crystal & space group & case & expt. & functional & remark & result \\
\hline
Cd₃SSe₂ & Cmc2₁ & - & - & HSE06 & - & calculated band gap 1.68 eV \\
BiPO₄ (001) surface & Cmcm & 7.2 Å thick film & - & PBEsol & - & electron affinity 3.18 eV \\
rhombohedral GeTe (11-20) surface & - & 16.6 Å thick film & - & HSE06@PBE & - & ionization potential 4.81 eV \\
Ti₂Pt₂SiGe & P-4m2 & iridium at the platinum position (Ir_Pt), 1/8 substitution & - & PBEsol & doubtful & net spin moment of the cell 0.349 μB; largest spin moment on one atom 0.037 μB \\
Pt2Pd4Si3 & Amm2 & - & - & PBEsol & doubtful & density of states within about 0.4 eV of the Fermi level 0.199 states/eV per atom \\
HfWN2 & P-6m2 & (11-20) surface, 8.8 Å film & - & PBEsol & - & density of states within about 0.2 eV of the Fermi level 0.473 states/eV per atom \\
CaAg & Cmcm & neutral antisite silver on the calcium sublattice (Ag_Ca), supercell of 24 atoms, under silver-rich conditions & - & PBEsol & - & formation energy 0.62 eV \\
LuAl₃O₆ & R3 & neutral missing lutetium atom (v_Lu), 40-atom cell, chemical potentials of the pure elements & - & PBEsol & doubtful & formation energy 12.97 eV \\
CdZn₃O₄ (11-20) surface & P3m1 & 8.2 Å thick film & CdZn3O4 (alloy, P63mc): band gap 2.46 eV (film, near-band-edge luminescence) & HSE06@PBE & - & calculated band gap 2.49 eV \\
Ti₂HfCN₂ & P3m1 & niobium at the titanium position (Nb_Ti) (next to 6 N), 25% Nb doping, +1% biaxial strain in the (0001) plane & - & PBE & - & lattice constant a 3.147 Å; lattice constant c 7.593 Å; mean distance from the doped site to its 6 nearest neighbours 2.225 Å; change in volume per atom 1.113 % \\
WIrRu₂O₈ & P2/m & - & - & rSCAN & doubtful: it includes the strain energy of another functional's geometry & formation energy -1.38 eV/atom \\
KNaTaNbO₆ & Pmmm & - & - & r2SCAN & - & electron effective mass 0.42 m_e \\
TiNb₂Co₄Al₅ & Pm & - & - & PBEsol & - & density 6.181 g/cm³; mean distance to the nearest neighbour 2.554 Å; lattice constant a 5.366 Å; lattice constant b 3.730 Å; lattice constant c 8.529 Å; β of the conventional cell 108.0 ° \\
GeSb₂Te₄ & R3m & atomically thin sheet, 1L nanosheet & - & r2SCAN+rVV10 & doubtful & ionization potential 5.40 eV \\
Ta₂WMoP₄ & Amm2 & oxygen at the phosphorus position (O_P) (next to 1 Mo, 4 Ta and 1 W), 1/12 substitution & - & PBEsol & - & substitution energy 0.05 eV \\
Li₂CaGeO₄ & I-42m & - & a = 5.141, c = 6.595 Å & PBEsol & - & lattice constant a 5.126 Å; lattice constant c 6.562 Å; density 3.671 g/cm³; mean distance to the nearest neighbour 1.892 Å; shortest distance between two atoms 1.772 Å \\